DFT results

Crystal  Symmetry  System  Theory  Remark  Result  expt.
C3H4I2O2  P21/c  -  rVV10  -  mean atomic volume 16 Å3/atom  volume = 16.35 Å³/atom (130 K, diffraction)
ZrSc2Pt3In3  Amm2  -  r²SCAN  -  formation enthalpy -1.0 eV atom⁻¹  -
CsBe4Sb3  P4/mmm  -  r²SCAN  -  density of states N(E) averaged over approximately E_F ± 0.2 eV 0.040 states/eV per atom  -
Ru5Pt4  I4/mmm  uniaxial strain ε = +2% along [110]  SevenNet-l3i5 (machine-learned potential)  -  mean atomic volume 15 Å3/atom  -
K2NiF4-type La2NiO4  -  uniaxial strain ε = +4.5% along [001]  rMS-RPBEl  not the ground state  net spin moment 0.3 μ_B/atom  -
CaInVF6  P312  +2% uniaxial strain along [0001]  TASK  -  density of states N(E) averaged over approximately E_F ± 0.2 eV 0.923 states/eV per atom; spin polarization P close to the Fermi level 100 %; maximum local spin moment 1.997 Bohr magnetons  -
Mn3Co2Pt3Ni4  P2/m  -  PET-OMat-S (machine-learned potential)  -  mean atomic volume 13 Å3/atom  -
PtAuSn6  R-3  -  HSE  -  density of states N(E) averaged over approximately E_F ± 0.2 eV 0.324 states/eV per atom  -
tiemannite (mercury selenide)  -  +4.5% shear, axes [001] and [110]  Stillinger-Weber (force field)  -  elastic strain energy 4.095 meV/atom; shearing stress 0.978 GPa  -
Na2AlH5  P4/mmm  (110)-plane biaxial strain: +3.6%  HSE06+BSE  -  median photon energy hν for optical transitions 5.337 eV  -
TiSnS4  I-4  -  GGA-PBEsol  -  effective mass of electrons 0.65 m₀  -
Ti3TaC3  Cmcm  -0.8% biaxial strain in the (010) plane  HSE  -  calculated band gap 0.0 eV  -